{"compound": "WMo3S6Se2", "space_group": "Imm2", "system": "+5.4% shear strain between [001] and [100]", "method": "GFN1-xTB (tight binding)", "remark": "doubtful: it relaxed to a cell whose proportions differ from the given one's by over 8%", "electron band mass [m0]": 0.85}
{"compound": "trigonal CsTlSnF₆", "space_group": "P312, trigonal", "method": "SevenNet-l3i5 (machine-learned potential)", "remark": "without LO-TO splitting", "highest phonon wavenumber at q = 0 (without LO–TO splitting) [1/cm]": 503}
{"compound": "orthorhombic Pt₅Cd", "space_group": "Cmmm, orthorhombic", "method": "SevenNet-l3i5 (machine-learned potential)", "bulk elastic modulus [GPa]": 213}
{"compound": "tetragonal Ba₆CdAu", "space_group": "I4/mmm, tetragonal", "method": "r2SCAN", "mean density of states in a window of roughly ±0.2 eV centred on EF [states/eV per atom]": 1.098}
{"compound": "tetragonal Y₂Mn₃CoGa₄", "space_group": "P4̄m2, tetragonal", "method": "r2SCAN", "remark": "not the ground state", "mean density of states in a window of roughly ±0.2 eV centred on EF [states/eV per atom]": 0.575, "spin polarization near EF [%]": -3.57, "highest spin moment of any atom [Bohr magnetons]": 3.816}
{"compound": "TiMo2TaTe8", "space_group": "Pmm2", "method": "r²SCAN+rVV10", "mass density [g cm⁻³]": 7.544, "mean nearest-neighbour distance [angstrom]": 2.743, "a [angstrom]": 3.625, "b-axis lattice constant [angstrom]": 13.82, "lattice parameter c [angstrom]": 6.332, "average distance from the Ta site to its 6 nearest neighbors [angstrom]": 2.783}
{"compound": "rhombohedral SrHfF₆", "space_group": "R3̄, rhombohedral", "measured": "SrHfF6 (P21/c): volume = 15.94 Å³/atom (293 K, diffraction)", "method": "GAM", "cell volume per atom [Å3/atom]": 22}
{"compound": "ZnSnCl6", "space_group": "P312", "method": "MACE-MPA-0 (machine-learned potential)", "minimum optical phonon frequency ω_min at the Γ point (imaginary modes negative) [1/cm]": 48.79}
{"compound": "monoclinic Co₂Al₃Ni₃", "space_group": "Pm, monoclinic", "system": "at the lattice parameters of Co₂Pd₃Ni₃", "method": "r2SCAN", "computed E_gap [eV]": 0.0}
{"compound": "hexagonal Ba₂SrBr₆", "space_group": "P6̄2m, hexagonal", "method": "SevenNet-l3i5 (machine-learned potential)", "modulus of rigidity (Hill average) [GPa]": 11.03, "Young's modulus (Voigt–Reuss–Hill average) [GPa]": 29.43, "elastic tensor component C11 [GPa]": 44.31, "elastic tensor component C12 [GPa]": 26.81, "elastic tensor component C13 [GPa]": 20.92, "elastic tensor component C33 [GPa]": 41.11}
{"compound": "VWS3Se", "space_group": "P3m1", "method": "PBEsol+SOC", "computed E_gap [eV]": 0.0}
{"compound": "monoclinic CaGa₂SiO₆", "space_group": "Cc, monoclinic", "method": "PBEsol", "electron band mass [m0]": 0.36}
{"compound": "triclinic SrCa₂In₂As₄", "space_group": "P1, triclinic", "system": "ordered, space group P1", "method": "PBEsol", "mass density [g cm⁻³]": 4.585, "mean nearest-neighbour distance [angstrom]": 2.726, "a [angstrom]": 7.399, "b-axis lattice constant [angstrom]": 8.497, "lattice parameter c [angstrom]": 8.647}
{"compound": "tetragonal Cr₂NiAg", "space_group": "P4/mmm, tetragonal", "method": "LDA", "bulk elastic modulus [GPa]": 193}
{"compound": "rhombohedral In₄Al₃As₄Bi₃", "space_group": "R3m, rhombohedral", "method": "PBEsol", "cell volume per atom [Å3/atom]": 30}
{"compound": "FeCoPt2Ni2", "space_group": "P-6m2", "system": "at 2 GPa", "method": "MS-PBEl", "mean density of states in a window of roughly ±0.2 eV centred on EF [states/eV per atom]": 0.717, "spin polarization near EF [%]": -59.12, "highest spin moment of any atom [Bohr magnetons]": 3.097}